{"formula": "SnZrLi8O8", "sg": "Amm2, no. 38", "xc": "PBEsol", "mean electron effective mass [electron masses]": 0.68}
{"formula": "WSSe", "sg": "Pm, no. 6", "case": "+1.5% uniaxial strain along [001]", "experiment": "WSSe (P3m1): optical gap = 1.84 eV (film, 1 layer, photoluminescence band centre)", "xc": "HSE06@PBE", "calculated band gap [eV]": 1.47}
{"formula": "Zr4Ag3Pd5Sn4", "sg": "P-43m", "xc": "r²SCAN", "formation energy [eV per atom]": -0.51}
{"formula": "Mo2W2S7Te", "sg": "P3m1", "case": "+1.6% uniaxial strain along [11-20]", "xc": "HSE06+D3", "calculated smallest direct gap [eV]": 1.460, "hole mass (harmonic mean over directions) [m_e]": 1.159, "energy relative to the unstrained cell [meV/atom]": 2.742, "uniaxial stress, positive in tension [GPa]": 3.451}